Simulation summary

r²SCAN run on MgMnSn [P4/nmm], Pb_Sn defect, substituted fraction x = 1/8 finished: density of states within about 0.4 eV of the Fermi level = 0.427 states/eV per atom, spin polarisation near the Fermi level = -28.71 %, net spin moment of the cell = 31.05 μB, largest spin moment on one atom = 4.091 μB
r²SCAN run on Cs3Te2Se2 [P-1], (110) surface, 4.4 Å film (remark: doubtful: it includes the strain energy of another functional's geometry) finished: surface energy = 0.1 J/m2
PET-MAD-S 1.6 (machine-learned potential) run on V4TiNbGa4 [P4/m] finished: transverse speed of sound in a polycrystal = 3.583 km/s, elastic Debye temperature = 483.1 K
TM run on LaYIn6 [P4/mmm], Sr_La defect, substituted fraction x = 1/4 finished: density of states within about 0.4 eV of the Fermi level = 0.466 states/eV per atom
GGA-PBEsol run on C14 Laves phase NbCo2, Fe_Co defect (site 1 of 2), substituted fraction x = 1/24 finished: density of states within about 0.4 eV of the Fermi level = 1.445 states/eV per atom, spin polarisation near the Fermi level = -4.38 %, net spin moment of the cell = 8.311 μB, largest spin moment on one atom = 1.411 μB
SG4 run on Al4PAs2Sb [I-42m], (1 0 0) slab, film thickness 14.4 Å finished: surface energy = 1.1 J/m2
GGA-PBEsol run on Ca6NiAs2 [P-62m], V_As^{0} defect, 27-atom cell, μ_i = μ_i(pure element) finished: formation energy = 3.2 eV
HSE run on Sc6Te3SeS2 [C2/m], Sc_Te^{0} defect (site 2 of 2), 36-atom cell, μ_i = μ_i(pure element) (remark: doubtful: it includes the strain energy of another functional's geometry) finished: formation energy = 5.1 eV
GGA-PBEsol run on Mg2Y3Au3In [Amm2], (0 1 0) slab, film thickness 19.5 Å finished: work function = 3.5 eV
GGA-PBEsol run on TaSiC2 [R3m] (remark: doubtful: the average over energy may be far from the value at the Fermi level itself, and can even change the other way) finished: density of states within about 0.4 eV of the Fermi level = 0.341 states/eV per atom
r²SCAN run on wolframite-type nickel molybdate [P2/c], Si_O defect (next to 2 Mo and 1 Ni), substituted fraction x = 1/32 (remark: not the ground state) finished: calculated widest gap near the Fermi level = 0.784 eV, calculated gap between filled and empty levels = 0.049 eV [measured: undoped NiMoO4 (P2/c): band gap 1.7 eV (polycrystal, 295 K, optical reflectance edge)]
r²SCAN run on wurtzite cadmium selenide [P6_3mc], Mn_Cd defect, substituted fraction x = 1/18 finished: net spin moment of the cell = 5 μB, largest spin moment on one atom = 4.457 μB
GGA-PBEsol run on W3CoNiAl3 [P-62c] finished: volume = 14 Å³/atom
HISS run on ScV3B8 [P6/mmm], neutral B vacancy (site 1 of 2), 48-atom cell finished: density of states within about 0.4 eV of the Fermi level = 0.236 states/eV per atom
r²SCAN run on ScTl2InBr6 [R3], neutral Sc-on-Tl antisite (site 2 of 2), 30-atom cell finished: mean outward shift of the defect site's first shell of neighbours = -0.503 Å, largest shift of a host atom = 0.937 Å
HSE run on D022 niobium trialuminide finished: density of states within about 0.2 eV of the Fermi level = 0.086 states/eV per atom
MACE-MPA-0 (machine-learned potential) run on Ti4CO5 [C2/m] finished: shear modulus (Hill average) = 76.83 GPa, Young's modulus (Hill average) = 195.9 GPa, Poisson's ratio (Hill average) = 0.275, longitudinal speed of sound in a polycrystal = 7.612 km/s, transverse speed of sound in a polycrystal = 4.241 km/s, elastic Debye temperature = 631.8 K
ωB97X run on BaPdSe2 [Cmcm] finished: calculated band gap = 5.1 eV
r²SCAN run on Ba2LaTaO6 [C2/m], In_Ta defect, substituted fraction x = 1/4 finished: net spin moment of the cell = 2 μB, largest spin moment on one atom = 0.244 μB
vdW-DF-cx run on niobium dioxide [P2_1/c], (0 0 1) slab, film thickness 5.1 Å (remark: doubtful: it includes the strain energy of another functional's geometry) finished: surface energy = 1.2 J/m2
r²SCAN run on scheelite-type SrMoO4 [I41/a], Sb substituting for Mo, 1 in 4 finished: lattice constant a = 5.447 Å, lattice constant c = 11.92 Å, mean distance from the doped site to its 4 nearest neighbours = 1.892 Å, change in volume per atom = 0.441 %
GGA-PBEsol run on TaRh2Al, (110)-oriented film, thickness: approx. 10 Å finished: lattice constant a = 4.064 Å, lattice constant b = 6.902 Å, mean distance to the nearest neighbour = 2.590 Å, height between the outermost atoms = 8.414 Å
SevenNet-l3i5 (machine-learned potential) run on YScPd2 [Fm-3m], (1 1 0) slab, film thickness 4.8 Å finished: surface energy = 0.6 J/m2
r²SCAN run on Y2Cu7Al [P-4m2], V_Cu^{0} defect (site 2 of 5), simulation box of 40 atoms finished: mean outward shift of the defect site's first shell of neighbours = -0.049 Å, largest shift of a host atom = 0.197 Å
HSE run on YAuGa6 [P4/mmm], Y_Ga^{0} defect (next to 5 Ga), simulation box of 32 atoms finished: density of states within about 0.4 eV of the Fermi level = 0.266 states/eV per atom
r²SCAN run on fergusonite yttrium niobate [C2/c], Na_Nb defect, substituted fraction x = 1/4 finished: substitution energy = 12.5 eV
HSE run on Rb2VAs2 [Ibam] finished: calculated widest gap near the Fermi level = 0.751 eV, calculated gap between filled and empty levels = 0.751 eV, largest spin moment on one atom = 1.759 μB
HSE run on EuRu2P2 [I4/mmm] finished: density of states within about 0.4 eV of the Fermi level = 0.277 states/eV per atom, spin polarisation near the Fermi level = 18.41 %, largest spin moment on one atom = 6.898 μB
HSE run on Zr2Sn [I4/mmm] finished: calculated band gap = 0.0 eV
r²SCAN run on BaLaFeO4 [I4mm], (1 0 0) slab, film thickness 9.4 Å finished: magnetic moment = 0.7 μB/atom
r2SCAN+D3(BJ) run on Sn3GeS4Se4, As_S defect (site 3 of 4) in a sheet, substituted fraction x = 1/12 finished: work function = 6.3 eV
LDA run on TiNi2CuAl2 [Amm2], B_i^{0} defect, 24-atom cell, μ_i = μ_i(pure element) (remark: doubtful: it includes the strain energy of another functional's geometry) finished: formation energy = 1.0 eV